Simulation summary

Q: What does DFT (PBEsol) give for C2HfNb (space group R-3m)?
A: The density is 10.61 g/cm³, the energy above competing phases is -6 meV/atom and the states at Fermi level is 0.31 per eV per atom.

Task: estimate the r2SCANh result for F2Mn (space group Pbcn).
Answer: magnetic moment 0.00 μB per atom

Task: estimate the HSE06 hybrid DFT result for Be2I5Rb (space group P31m).
Answer: theoretical least direct gap 4.71 eV

Task: estimate the r2SCAN meta-GGA result for CuKLiO4P (space group P3_2).
Answer: formation energy -2.05 eV per atom

Q: What does r2SCAN+rVV10 give for KSc4O2N3 (space group R-3m)?
A: The magnetic moment is 0.00 μB per atom.

Task: estimate the HSE06 hybrid DFT result for SmInO3 (space group Pnma) (remark: 4f levels left out).
Answer: theoretical band gap 4.25 eV
In experiments on it, the optical gap is 4.12 eV (powder, diffuse reflectance).

Q: What does r2SCAN meta-GGA give for FNi2O11Re2RuTa (space group Amm2)?
A: The shear modulus is 96 GPa and the Young's modulus is 250 GPa.

Task: estimate the r2SCAN meta-GGA result for O5Ta2 (space group C2/m).
Answer: shear modulus 67 GPa and Young's modulus 170 GPa
In experiments on O5Ta2 (phase not stated), the shear modulus is 58 GPa (effective C44 of textured sputtered film, surface acoustic waves) and the Young's modulus is 116 GPa (film, ion-beam sputtered, 150 nm on fused silica, nanoindentation continuous stiffness).

Q: What does r2SCAN+rVV10 give for the (210) surface of HoErReB6 (space group Pbam)?
A: The surface energy is 3.02 J/m².

Task: estimate the HSE06 hybrid DFT result for O3Ru2 (space group R-3c).
Answer: theoretical least direct gap 1.03 eV, density 8.03 g/cm³ and energy above competing phases 81 meV/atom

Task: estimate the r2SCAN+rVV10 result for Cs2Cu2O6SnTi (space group P2_1/m).
Answer: density 4.83 g/cm³, energy above competing phases 107 meV/atom and cohesive energy 4.79 eV/atom

Q: What does PBE0 give for alpha-FeNaO2 (space group R-3m)?
A: The magnetic moment is 1.25 μB per atom.
In experiments on it, the saturation moment per atom is 1.25 μB (in a saturating field, pulsed-field magnetization to 25 T).

Task: estimate the r2SCAN+rVV10 result for BeK2O4Ti (space group I-4).
Answer: volume 13.8 Å³ per atom

Q: What does r2SCAN meta-GGA give for Al3MgNaO12Si2Ti (space group C2)?
A: The mean surface energy of the equilibrium shape is 0.63 J/m² and the share of the equilibrium shape on its main form of face is 72 %.

Q: What does r2SCAN meta-GGA give for an interstitial He atom in AsHf4Ir2Pd2SbSn2 (space group R3m)?
A: The binding energy of one added He atom is -0.99 eV, the volume that one added He atom takes up is 2.4 Å³ and the change of the cell's net moment with one He atom added is 0.00 μB.

Q: What does r2SCAN meta-GGA give for the (1 0 2) surface plane of Au2Nb3Pt3 (space group P4_2/n)?
A: The surface energy is 1.74 J/m².